At the first-order quasi-harmonic phonons in HSE06 (with r2SCAN's k-mesh correction) level, CaO$_5$Ti$_2$ (#59) shows a volume at 300 K with vibrations by HSE06 of 13.19 Å³ per atom and a share of the positive part of the expansion at 300 K that modes with a negative Grüneisen parameter cancel, by HSE06 of 1 %.
According to r2SCAN's bands fitted to HSE06's (with spin-orbit coupling), AsCa$_2$I (#166) has a band gap of the bands used, in HSE06 with spin-orbit coupling of 2.15 eV.
At the r2SCAN0, of the electrons alone, at long wavelengths level, Ca$_2$GeO$_4$ (#36) shows a birefringence of 0.067 and a refractive index of 1.847.
According to hybrid DFT (HSE06), FeLa$_3$O$_6$ (#36) has a calculated least direct gap of 4.73 eV.
At the DFT-PBEsol level, the C$_4$HfTa$_3$ (201) surface (#65) shows a surface energy of 1.9 J/m².
At the DFT (r2SCAN) level, the Bi$_6$O$_{12}$Se (11$\bar{2}$0) surface (#148) shows a surface energy of 0.3 J/m².
At the hybrid DFT (HSE06) level, O$_7$Si$_2$V$_2$ (#227) shows a calculated least direct gap of 3.66 eV, a density of 4.77 g/cm³ and an energy above competing phases of 107 meV/atom.
According to DFT (r2SCAN), ScHfSn (P4/nmm) has a net moment of 0.0 μB per atom.
At the DFT (r2SCAN) level, Al$_3$N$_5$Ra$_3$ (#15) shows a net moment of 0.0 μB per atom.
At the DFT (r2SCAN) level, the Mo$_5$O$_8$Sr (011) surface (#14) shows a surface energy of 1.1 J/m².
At the DFT (r2SCAN) level, the Nd$_3$Rh$_3$Si (041) surface (#63) shows a surface energy of 1.2 J/m².
At the r2SCAN+rVV10 level, InSSc$_2$ (#166) shows a density of 4.76 g/cm³, an energy above competing phases of 27 meV/atom, a cohesive energy of 4.86 eV/atom and a states at Fermi level of 0.49 per eV per atom.
According to DFT (r2SCAN), the Fe$_3$Pb (001) surface (#59) has a surface energy of 0.7 J/m².
At the G0W0 from r2SCAN (with r2SCAN's spin-orbit coupling added) level, Na2ZnGeSe4 (I-4) shows a calculated least direct gap by G0W0 with spin-orbit coupling of 3.21 eV and a calculated excess of the least direct gap over the band gap by G0W0 with spin-orbit coupling of 0.00 eV.
At the DFT (r2SCAN) level, the (301) surface of W3B2 (P4/mbm) shows a work function of 4.7 eV.
At the r2SCAN+rVV10 level, Cd$_2$EuI$_6$ (#162) (remark: the magnetic order is undecided) shows a largest atomic moment of 6.92 μB, a magnetisation of 0.23 T and a lead of parallel spins over the best other order of 0.0 meV per magnetic atom.
At the DFT (r2SCAN) level, MgFeTi4O10 (Amm2) shows a shear modulus of 70 GPa and a Young's modulus of 186 GPa.
According to hybrid DFT (HSE06), AgClF (#15) has a volume of 21 Å³ per atom.
According to r2SCAN+U, CuNbO$_3$ (#161) has a calculated least direct gap of 1.56 eV. In experiments on CuNbO3 (C2/m), the smallest direct gap is 2.09 eV (powder, diffuse reflectance).
According to DFT (r2SCAN), In$_3$S$_2$Se$_2$ (#12) has a spread of the superconducting gap over the Fermi surface in r2SCAN, with any correction for spin-orbit coupling of 52 %, a London penetration depth without defects in r2SCAN, with any correction for spin-orbit coupling of 75 nm, a coherence length without defects in r2SCAN, with any correction for spin-orbit coupling of 228 nm, a product of λ and the phonons' mean square energy in r2SCAN, with any correction for spin-orbit coupling of 150 meV² and a logarithmic mean energy of the phonons that couple in r2SCAN, with any correction for spin-orbit coupling of 11.9 meV.
According to r2SCAN+rVV10, the P$_2$Se$_6$Sr$_2$ (010) surface (#14) has a surface energy of 0.5 J/m².
According to a photodiode's simulation (drift-diffusion, with HSE06's gap and AMSET on r2SCAN's bands), O$_5$Sn$_2$W (#14) has a photodiode bandwidth of 0.24 GHz, a bandwidth-efficiency product of 0.24 GHz, a saturation current density of 29.7 A/cm² and a quantum efficiency at 248 nm of 100 %.
At the DFT (r2SCAN) level, CaAg2 (Imma) shows a product of λ and the phonons' mean square energy of 29.7 meV² and a logarithmic mean energy of the phonons that couple in r2SCAN, with any correction for spin-orbit coupling of 9.0 meV.
According to optB86b-vdW, TaMo2 (I4/mmm) has a calculated band gap of 0.0 eV.